Computed values

| compound | symmetry | system | method | remark | result | experiment |
|---|---|---|---|---|---|---|
| Cd3MgSSeTe2 | #25 | - | PET-MAD-S 1.6+D3(BJ) (machine-learned potential) | - | bulk modulus 46 GPa | - |
| ZrO2 | #62 | - | GGA-PBEsol | - | lattice constant a 7.647 Å; lattice constant b 3.428 Å; lattice constant c 5.398 Å | - |
| Hf3N2 | R3m | (11-20) surface, 4.8 Å film | GGA-PBE | - | density of states within about 0.2 eV of the Fermi level 0.770 states/eV per atom | - |
| Ti3ZrHf2H6 | #6 | - | GGA-PBE | - | density of states within about 0.4 eV of the Fermi level 0.596 states/eV per atom; energy of mixing from ZrTiH2 and HfTiH2 in the Pm structure 1.725 meV/atom | - |
| perovskite KMgF3 | Pm-3m | Al substituting for Mg, 1 in 7 | GGA-PBEsol | - | substitution energy 3.54 eV | - |
| GeSiO4 | #4 | Li_i^× defect, 24-atom cell, from the pure elements | rev-vdW-DF2 | doubtful: it includes the strain energy of another functional's geometry | formation energy -0.80 eV | - |
| Ca2SbBr | #187 | (11-20)-oriented surface, 7.9 Å film | SCAN | - | ionization potential 3.98 eV | - |
| Ga2AsSb | #156 | Sb_As^× defect, 36-atom cell, from the pure elements | DFT-LDA | doubtful: it includes the strain energy of another functional's geometry | formation energy 0.01 eV | - |
| Fe3Ni2 | R-3m | - | GGA-PBE | - | net magnetic moment 1.83 μB per atom | Fe0.6Ni0.4 (alloy, Fm-3m): saturation moment per atom 1.78 μB (magnetisation) |
| Mo6C5 | #12 | (110)-oriented surface, 13.3 Å film | GGA-PBE | - | density of states within about 0.2 eV of the Fermi level 0.588 states/eV per atom | - |
| InScN2 | #12 | (010)-oriented surface, 6.5 Å film | DFT-LDA | - | computed smallest direct gap 0.311 eV | - |
| Ru3Sb | #221 | Ru_Sb^× defect, 32-atom cell | r²SCAN | - | mean outward shift of the defect site's first shell of neighbours -0.095 Å; largest shift of a host atom 0.095 Å | - |
| MoWSTe3 | #156 | V_Te^× defect (site 1 of 3), 24-atom cell, from the pure elements | GGA-PBE | doubtful: it includes the strain energy of another functional's geometry | formation energy 1.93 eV | - |
| NiCoBaAs2 | #119 | (100)-oriented surface, 4.0 Å film | GGA-PBEsol | doubtful: it includes the strain energy of another functional's geometry | surface energy 1.00 J/m² | - |
| Sn4Se5S3 | #8 | two-dimensional (2D) nanosheet, 1 layer | HSE06@PBE | - | computed band gap 1.54 eV | - |
| Au2Ti | #139 | - | GGA-PBEsol | - | density of states within about 0.2 eV of the Fermi level 0.607 states/eV per atom; mean Fermi velocity 2.049 10⁵ m/s; spin polarisation near the Fermi level 31.94 %; largest spin moment on one atom 0.227 μB | - |
| anti-NiAs-type NbN | - | (10-10)-oriented surface, 5.2 Å film | GGA-PBEsol | - | work function 3.59 eV | NbN (phase not stated): work function 3.92 eV |
| Al3LuO6 | #146 | - | HSE06@PBE | - | computed widest gap near the Fermi level 7.186 eV; computed gap between filled and empty levels 7.186 eV | - |
| TiHfSi4 | #38 | Ga_Si defect (site 3 of 4), 5% Ga | GGA-PBEsol | - | lattice constant a 3.601 Å; lattice constant b 3.590 Å; lattice constant c 13.90 Å; mean distance from the doped site to its 8 nearest neighbours 2.657 Å; change in volume per atom 0.416 % | - |
| zinc blende InSb | - | (110)-oriented surface, 9.3 Å film | DFT-LDA | - | electron affinity 4.19 eV | electron affinity 4.59 eV (single crystal, (110) face, photoelectric threshold minus gap) |
| Sc3Ga2N5 | C2/m | (001) surface, 9.8 Å film | GGA-PBEsol | - | mean distance to the nearest neighbour 2.023 Å; distance between the film's outermost nuclei 8.853 Å; shortest distance between two atoms 1.923 Å | - |
| CoCuBaAs2 | #119 | (100)-oriented surface, 8.3 Å film | GGA-PBE | - | work function 3.69 eV | - |
| ZnSn3O4 | - | two-dimensional (2D) nanosheet | GGA-PBEsol | - | lattice constant a 4.008 Å; lattice constant b 7.283 Å; mean distance to the nearest neighbour 2.086 Å; height between the outermost atoms 2.392 Å; mean distance from Zn to its 4 nearest neighbours 1.997 Å | - |
| MgSrSeTe | #160 | (11-20)-oriented surface, 4.3 Å film | AM05 | - | electron affinity 2.15 eV | - |
| NbTaV2O8 | #21 | - | GGA-PBEsol | - | density 5.822 g/cm³; mean distance to the nearest neighbour 1.971 Å; lattice constant a 5.470 Å; lattice constant b 9.604 Å; lattice constant c 5.470 Å; mean distance from Nb to its 6 nearest neighbours 1.980 Å | - |
| ZrHfO4 | #119 | O_i^× defect, 30-atom cell | r²SCAN | - | largest shift of a host atom 0.721 Å | - |
| Si2N2O | Cmc21 | (110) surface, 4.7 Å film | GGA-PBE | - | electron affinity 3.22 eV | - |
| MnS2 | #205 | V_Mn^× defect, 24-atom cell, Mn-rich | GGA-PBEsol | - | formation energy 2.32 eV | - |
| rock salt GdSb | - | - | GGA-PBE | doubtful | density of states within about 0.2 eV of the Fermi level 0.156 states/eV per atom; spin polarisation near the Fermi level 8.92 % | - |
| Pb6TeS2Se3 | #8 | - | PET-OMAD-S (machine-learned potential) | - | bulk modulus 38 GPa | - |
| GaIn3As2Sb2 | #6 | V_In^× defect (site 1 of 3), 32-atom cell | GGA-PBEsol | - | mean outward shift of the defect site's first shell of neighbours -0.472 Å; largest shift of a host atom 0.809 Å | - |
| AlCu5 | #10 | - | GGA-PBEsol | doubtful: it includes the strain energy of another functional's geometry | formation energy -0.07 eV per atom | - |